First-principles data

Formula & Symmetry & System & Theory & Remark & Result & observed \\
\hline
Cd2GeSiSb4 & I-4 & - & HSE03+SOC & - & calculated direct gap Eg,dir 0.147 eV & - \\
KLaS2 & R-3m & +1.5% strain applied along the [1-100] axis & revTPSS & - & cell volume per atom 29.4 Å³ per atom & unstrained KLaS2 (R-3m): volume 28.79 Å³/atom (300 K, diffraction) \\
Sc6WO12 & R-3 & under +5.4% shear between [1-100] and [0001] & DFT-HSE06 & without LO-TO splitting & top zone-centre optical mode 864 cm-1 & - \\
AgRhCu3 & P2/m & - & DFT (LDA) & - & density of states N(E) averaged over approximately EF ± 0.4 eV 0.659 states/eV per atom & - \\
PdPbF6 & R-3 & +2% equibiaxial strain in (0001), other strain components zero & evGW0@r2SCAN & - & calculated direct gap Eg,dir 5.393 eV & - \\
Zn2PCl2 & C2/m & - & DFT-r2SCAN & - & E_f -0.88 eV atom⁻¹ & - \\
K2NaTaO8 & I-42m & - & DFT-PBEsol & - & elastic stiffness constant C44 -3.74 GPa & - \\
ZnPd2Cu & Fm-3m & - & DFT-HSE06 & - & cell volume per atom 13.8 Å³ per atom & - \\